Calculated properties

V3Fe2SiN [Fd-3m] by r2SCAN → maximum local magnetic moment 2.08 μ_B, magnetisation μ0M 0.00 T, absolute spin polarisation at the Fermi level 0.00 %, energy by which FM order is favored over the best competing order -72 meV per magnetic atom
LiNbGa2 [P4/mmm], (111) slab by r2SCAN → E_vac − EF 4.12 eV
Tl12GeO4(TeO3)4 [I-43m] by HSE06 → computed min. direct gap 2.68 eV, computed band gap including spin-orbit coupling 2.54 eV, ρ_calc 7.42 g/cm^3, E_compound − E_competing phases 117 meV per atom
LiBeTaO4 [Pnma] by HSE06 → computed bandgap energy 4.75 eV
L12 CrNi3 [Pm-3m] by r2SCAN → maximum local magnetic moment 2.56 μ_B, magnetisation μ0M 0.59 T, absolute spin polarisation at the Fermi level 90 %, energy by which FM order is favored over the best competing order 23 meV per magnetic atom
RaBa2Cu2O5 [Cmcm] by r2SCAN+U → ρ_calc 6.78 g/cm^3, E_compound − E_competing phases 9 meV per atom
HfCo5 [F-43m] by r2SCAN → net magnetic moment μ 1.29 Bohr magnetons per atom
pyrite-type ruthenium ditelluride, temperature: 600, bands: hse06, carriers: holes, doping: 21 by phonons at Γ and the response to a field (r2SCAN) → static dielectric constant used in AMSET 24.2, effective polar phonon frequency in energy units 30 meV
K2Cu3Se3 [P4/nmm] by r2SCAN+rVV10 → net magnetic moment μ 0.00 Bohr magnetons per atom
cubic cadmium selenide [F-43m] by r2SCAN+rVV10 → V/N 28.4 A^3/atom [lab value: CdSe (P63mc): volume = 28.05 Å³/atom (diffraction)]
BiTeF [R-3m] by HSE06 → computed min. direct gap 1.60 eV
In8PbSn2 [I4/mmm] by r2SCAN → ΔEf 0.04 eV per atom
Zn4Ta2O9 [P-3c1] by Boltzmann equation in r2SCAN → Wigner coherence term as a fraction of the total lattice thermal conductivity at 300 K (r2SCAN, Boltzmann transport) 22.51 %, max/min LTC anisotropy at 300 K (DFT-r2SCAN + BTE) 1.06, lattice thermal conductivity along the least conductive direction at 300 K (BTE, r2SCAN) 2.91 W/m-K, mean fractional phonon linewidth at T = 300 K from r²SCAN Boltzmann transport calculations 4.46 %, orientationally averaged κ_lat at 300 K from r2SCAN 3 W/m-K
Li4ScTi3O8 [P-4m2] by r2SCAN (remark: the magnetic order is undecided) → net magnetic moment μ 0.01 Bohr magnetons per atom
BeGaBO4 [I2_12_12_1] by r2SCAN → κL along a at 300 K (BTE, r2SCAN) 29.43 W/m-K, phonon thermal conductivity along b at 300 K from r²SCAN Boltzmann transport calculations 34.46 W/m-K, κph ∥ c (300 K, BTE, r2SCAN) 31.90 W/m-K, r2SCAN BTE mean free path Λ50 at 50% thermal conductivity accumulation at 300 K 107.8 nm, directionally averaged lattice thermal conductivity κl at 300 K for a monoisotopic composition (Peierls–Boltzmann equation, r2SCAN) 32.66 W/m-K, fractional four-phonon contribution to the inverse lifetime of heat-carrying phonons at 300 K from Boltzmann transport theory at the r2SCAN level 2.2 %
Ga3AsS3 [Cm] by DD-RSH-CAM with spin-orbit coupling → computed bandgap energy 2.34 eV
Bi2CdSnS5 [P3m1] by r2SCAN → ΔEf -0.47 eV per atom
GdBiV2O8 [I-4m2] by r2SCAN → ΔEf -2.68 eV per atom
hafnium mononitride [P6_3/mmc] by r2SCAN → r2SCAN resistivity of a square wire of width 8 nm at 300 K 38.3 micro-ohm cm
La2SnS5 [Pbam] by r2SCAN+rVV10 with independent particles and HSE06's gap, at long wavelengths → Δn(ω→0) in the IPA 0.155, static refractive index in the independent-particle approximation 3.04
In2B3Se3 [P-1] by r2SCAN → ρ_calc 2.83 g/cm^3, E_compound − E_competing phases 75 meV per atom, cohesive energy 4.23 eV per atom
InGa3N4 [I-42m], temperature: 300 by Boltzmann equation in PET-MAD, on a structure that the potential relaxed and DFT didn't → off-diagonal fraction κOD/κL at 300 K (phonon Boltzmann transport, MLFF) 0.00 %, MLIP-BTE ratio of four-phonon to total scattering for heat-conducting modes at T = 300 K 5.0 %, mean free path above which phonons carry half of the heat at 300 K (Boltzmann transport, machine-learned potential) 214.3 nm, lattice contribution to the a-axis thermal conductivity at 300 K (MLFF + BTE) 79.16 W/m-K, lattice thermal conductivity κb at 300 K from BTE calculations with an ML potential 79.16 W/m-K, κph ∥ c (300 K, BTE, ML potential) 70.28 W/m-K [lab value: In0.25Ga0.75N (alloy, P63mc): thermal conductivity = 2.8 W/(m K) (film, 608 nm, 295 K, time-domain thermoreflectance)]
LuCuO3 [Pnma], temperature: 300 by Boltzmann equation in PET-MAD, on a structure that the potential relaxed and DFT didn't → mean lattice thermal conductivity κL at 300 K (BTE, machine learning potential) 8.10 W/m-K, highest principal lattice thermal conductivity at 300 K from the Peierls–Boltzmann equation with a machine-learned force field 10.04 W/m-K, smallest principal value of the MLIP-based BTE lattice thermal conductivity tensor at 300 K 4.92 W/m-K, MLIP-based Boltzmann-transport lattice thermal conductivity anisotropy (highest/lowest direction) at 300 K 2.04, directionally averaged lattice thermal conductivity κL of the isotopically pure crystal at 300 K from the phonon BTE with an ML potential 8.16 W/m-K, mean relative phonon linewidth at 300 K (BTE, machine-learning potential) 1.17 %
Mg2SeS [R-3m], temperature: 300 by r2SCAN+rVV10 → largest eigenvalue of κ_lat (r2SCAN, phonon BTE, T = 300 K) 6.00 W/m-K, directionally averaged lattice thermal conductivity κl at 300 K for a monoisotopic composition (Peierls–Boltzmann equation, r2SCAN) 6.19 W/m-K, fractional four-phonon contribution to the inverse lifetime of heat-carrying phonons at 300 K from Boltzmann transport theory at the r2SCAN level 11.3 %, r2SCAN BTE mean free path Λ50 at 50% thermal conductivity accumulation at 300 K 15.1 nm, κL along a at 300 K (BTE, r2SCAN) 6.00 W/m-K, phonon thermal conductivity along b at 300 K from r²SCAN Boltzmann transport calculations 6.00 W/m-K